Simulation summary

We ran HSE06@PBE on a sheet of IrBr3 (space group C2/m) (1 layer) and found that its calculated energy gap is 3.11 eV.
We ran r2SCAN on YInAl2O6 (space group R32) and found that its average volume per atom is 10.1 A^3/atom.
When AlInGaAs3 (space group Cc) is calculated with HSE06, the calculated energy gap is 1.48 eV.
Measurements on GaTe0.5Se0.5 (alloy, monoclinic, C2/m) find a band gap of 1.8 eV (nanostructure, photoluminescence). When a 2D slab of monoclinic Ga<sub>2</sub>TeSe (space group Cm, monoclinic) (2L) is calculated with HSE06@PBE, the calculated direct gap E<sub>g</sub>,dir is 1.907 eV.
When tetragonal MoWSi<sub>4</sub> (space group I4<sub>1</sub>/amd, tetragonal) is calculated with MACE-MPA-0 (machine-learned potential), the bulk elastic modulus is 277 GPa.
We ran rev-vdW-DF2 on a 2D slab of tetragonal Fe<sub>2</sub>SeTe (space group P4mm, tetragonal) (4L) and found that its magnetization M is 0.88 μ_B/atom.
When monoclinic Ga<sub>3</sub>InP<sub>2</sub>Sb<sub>2</sub> (space group Cm, monoclinic) is calculated with MACE-MPA-0 (machine-learned potential), the ΔH<sub>mix</sub> relative to In<sub>2</sub>PSb (R3m) and Ga<sub>2</sub>PSb (R3m) is -1.170 meV per atom.
We ran SevenNet-0 (machine-learned potential) on the (001) surface of HfGe2 (space group Cmcm) (7.4 Å film) and found that its surface energy per unit area is 1.18 J m⁻².
We ran PBEsol on the (010) surface of WMo (space group Cmmm) (11.1 Å film) and found that its E<sub>vac</sub> − E<sub>F</sub> is 4.72 eV.
We ran LDA on monoclinic Zn<sub>3</sub>CdSe<sub>2</sub>Te<sub>2</sub> (space group Pm, monoclinic) and found that its calculated widest gap in the density of states around E<sub>F</sub> is 0.408 eV and its calculated HOMO-LUMO energy gap ΔE<sub>HL</sub> is 0.408 eV.
When rhombohedral NaKF<sub>2</sub>(11-20) surface (space group R-3m, rhombohedral) (8.7 Å slab) is calculated with HSE06@PBE, the IP is 7.63 eV.
We ran HSE06@PBE on rhombohedral ZnMgGe<sub>2</sub>O<sub>6</sub> (space group R3, rhombohedral) and found that its calculated widest gap in the density of states around E<sub>F</sub> is 4.529 eV and its calculated HOMO-LUMO energy gap ΔE<sub>HL</sub> is 4.529 eV.
When Bi substituting for Sn (BiSn) in triclinic SnGe<sub>4</sub>Si (space group P1, triclinic) (1 of 6 replaced) is calculated with PBEsol (remark: doubtful), the energy of substitution is 0.74 eV.
In the lab, CoPdO2 (R-3m) shows a work function of 7.8 eV (single crystal, (0001) face, scanning tunnelling microscopy). We ran PBE on delafossite CoPdO<sub>2</sub>(11-20) surface (4.2 Å slab) and found that its E<sub>vac</sub> − E<sub>F</sub> is 4.45 eV.
We ran B3LYP on a neutral vacant O site (Va<sub>O</sub>) (site 6 of 6) in triclinic V<sub>4</sub>AgLuO<sub>12</sub> (space group P-1, triclinic) (periodic cell with 36 atoms) and found that its calculated HOMO-LUMO energy gap ΔE<sub>HL</sub> is 2.074 eV, its net magnetic moment of the simulation cell (spin only) is 2 Bohr magnetons and its maximum atom-resolved spin moment is 1.153 Bohr magnetons.
When cubic PbK<sub>3</sub> (space group Pm-3m, cubic) is calculated with PBEsol, the free-carrier plasma energy averaged over all directions is 2.573 eV and the (ρλ)_avg over directions is 25.69 10⁻¹⁶ Ω m².